cubic ReGe [P213] | LDA | density of electronic states g(E) within roughly 0.2 eV on either side of the Fermi level 0.710 states/eV per atom
ZrTaN2 [Pmma], on the lattice of TaNbN2 | r2SCAN | density of electronic states g(E) within roughly 0.2 eV on either side of the Fermi level 0.335 states/eV per atom
orthorhombic In2Cu3Ge [Amm2] | PBEsol | density of electronic states g(E) within roughly 0.2 eV on either side of the Fermi level 0.353 states/eV per atom
CdAg4As2 [R-3m], on the lattice of MgAg4As2 | r2SCAN | density of electronic states g(E) within roughly 0.2 eV on either side of the Fermi level 0.165 states/eV per atom
full-Heusler Co2MnGe, -1% (111) biaxial strain | HSE06 | density of electronic states g(E) within roughly 0.2 eV on either side of the Fermi level 0.390 states/eV per atom | degree of spin polarisation around EF -14.12 % | max. atomic spin moment ms 3.604 μ_B | total energy per atom referenced to zero strain 2.627 meV per atom | mean in-plane stress σ∥ (positive = tensile) -3.790 GPa; vs measured: unstrained Co2MnGe (Fm-3m): ordered moment 3.61 μB (for Mn, spin moment, neutron scattering)
tetragonal indium bismuthide [P4/nmm], under uniaxial strain of -2% in the [110] direction | PBEsol (remark: doubtful: it relaxed to a cell whose proportions differ from the given one's by over 8%) | density of electronic states g(E) within roughly 0.2 eV on either side of the Fermi level 0.247 states/eV per atom | mean magnitude of the group velocity on the Fermi surface 6.639 10⁵ m/s | total energy per atom referenced to zero strain 2.415 meV per atom | uniaxial normal stress (compression negative) -1.192 GPa
hexagonal cadmium selenide [P63/mmc] | PBEsol | density of electronic states g(E) within roughly 0.2 eV on either side of the Fermi level 0.054 states/eV per atom
monoclinic ordered TiSSe0.5Te0.5 [Cm], at 1 GPa | r2SCAN+D3(BJ) | density of electronic states g(E) within roughly 0.2 eV on either side of the Fermi level 0.272 states/eV per atom
monoclinic InAg2Ni3 [C2] | WC | density of electronic states g(E) within roughly 0.2 eV on either side of the Fermi level 0.861 states/eV per atom
Ca2MgAg4Al3 [P-4m2] | TASK | density of electronic states g(E) within roughly 0.2 eV on either side of the Fermi level 0.400 states/eV per atom
beta-manganese dioxide [P42/mnm] | LDA | density of electronic states g(E) within roughly 0.2 eV on either side of the Fermi level 0.337 states/eV per atom | max. atomic spin moment ms 2.037 μ_B; vs measured: ordered moment 2.34 μB (rutile, for Mn, neutron scattering)
tetragonal GaIr2Ti [I4/mmm], under uniaxial strain of -1% in the [001] direction | r2SCAN | density of electronic states g(E) within roughly 0.2 eV on either side of the Fermi level 0.236 states/eV per atom | mean magnitude of the group velocity on the Fermi surface 7.558 10⁵ m/s | total energy per atom referenced to zero strain 1.100 meV per atom | uniaxial normal stress (compression negative) -2.553 GPa
tetragonal AlRh2Mn2Ti2Ge [P-4m2] | PBEsol | density of electronic states g(E) within roughly 0.2 eV on either side of the Fermi level 0.856 states/eV per atom | degree of spin polarisation around EF -61.20 % | max. atomic spin moment ms 0.435 μ_B
hexagonal PtMn5 [P-62m], using the Mn5Ni cell parameters | r2SCAN | density of electronic states g(E) within roughly 0.2 eV on either side of the Fermi level 1.093 states/eV per atom | Hill shear modulus 179.9 GPa | Young's modulus (Voigt–Reuss–Hill average) 474.3 GPa | elastic stiffness coefficient c11 665.0 GPa | elastic stiffness coefficient c12 374.3 GPa | elastic stiffness coefficient c13 269.7 GPa
monoclinic Cr2TiS6 [C2/m], under uniaxial strain of +0.75% in the [010] direction | LDA (remark: doubtful: the run may have ended in a false, metastable or unconverged electronic or spin state) | density of electronic states g(E) within roughly 0.2 eV on either side of the Fermi level 1.477 states/eV per atom | max. atomic spin moment ms 0.000 μ_B
orthorhombic dicalcium cuprate [Immm], at 5 GPa | HSE06 | density of electronic states g(E) within roughly 0.2 eV on either side of the Fermi level 0.085 states/eV per atom
monoclinic SnY4SbS2 [P2/m], -1.6% (010) biaxial strain | HSE06 | density of electronic states g(E) within roughly 0.2 eV on either side of the Fermi level 0.253 states/eV per atom | total energy per atom referenced to zero strain 5.615 meV per atom | mean in-plane stress σ∥ (positive = tensile) -2.287 GPa
monoclinic ordered Hf0.5Zr0.25Ti0.25N [C2/m], under uniaxial strain of -1% in the [100] direction | WC | density of electronic states g(E) within roughly 0.2 eV on either side of the Fermi level 0.368 states/eV per atom
MnInGe [I4mm] | SCAN+rVV10 | density of electronic states g(E) within roughly 0.2 eV on either side of the Fermi level 0.617 states/eV per atom | mean magnitude of the group velocity on the Fermi surface 6.056 10⁵ m/s | degree of spin polarisation around EF -50.13 % | max. atomic spin moment ms 3.474 μ_B
CuAu5 [P2/m] | PBEsol | density of electronic states g(E) within roughly 0.2 eV on either side of the Fermi level 0.277 states/eV per atom
CaRu2BPb2 [P4/mmm] | WC | density of electronic states g(E) within roughly 0.2 eV on either side of the Fermi level 0.355 states/eV per atom
monoclinic NbInS3 [P21/m], +1% biaxial strain in (100), no Poisson relaxation | HSE06+D3(BJ) | density of electronic states g(E) within roughly 0.2 eV on either side of the Fermi level 0.139 states/eV per atom
tetragonal PtRu [P4/mmm], sheared by +3.38% between the [001] and [100] axes | rSCAN | density of electronic states g(E) within roughly 0.2 eV on either side of the Fermi level 1.332 states/eV per atom | mean magnitude of the group velocity on the Fermi surface 4.867 10⁵ m/s
Ir3PtAl4 [R-3m] | HSE06 | density of electronic states g(E) within roughly 0.2 eV on either side of the Fermi level 0.512 states/eV per atom
monoclinic Ru2La3Ge3 [C2/m], -1% (010) biaxial strain | PBEsol | density of electronic states g(E) within roughly 0.2 eV on either side of the Fermi level 0.537 states/eV per atom | total energy per atom referenced to zero strain 2.073 meV per atom | mean in-plane stress σ∥ (positive = tensile) -1.487 GPa
tetragonal Ni4MnY2P3 [P-4m2] | HSE06 | density of electronic states g(E) within roughly 0.2 eV on either side of the Fermi level 0.324 states/eV per atom | degree of spin polarisation around EF -0.96 % | max. atomic spin moment ms 3.888 μ_B
tetragonal Fe2LaC2 [I4/mmm] | optPBE-vdW | density of electronic states g(E) within roughly 0.2 eV on either side of the Fermi level 0.726 states/eV per atom
rhombohedral Al4N2PSb [R3m] | OFR2 | density of electronic states g(E) within roughly 0.2 eV on either side of the Fermi level 0.185 states/eV per atom
trigonal ZrW2S5Te [P3m1] | optB88-vdW | density of electronic states g(E) within roughly 0.2 eV on either side of the Fermi level 0.244 states/eV per atom
PtAuPb2 [R-3m] | LDA | density of electronic states g(E) within roughly 0.2 eV on either side of the Fermi level 0.430 states/eV per atom | mean magnitude of the group velocity on the Fermi surface 10.26 10⁵ m/s
tetragonal Ni4Ti3 [I4/mmm] | AM05 | density of electronic states g(E) within roughly 0.2 eV on either side of the Fermi level 1.064 states/eV per atom
tetragonal Al4NiCoRu2 [P4mm] | vdW-DF3-opt1 | density of electronic states g(E) within roughly 0.2 eV on either side of the Fermi level 0.598 states/eV per atom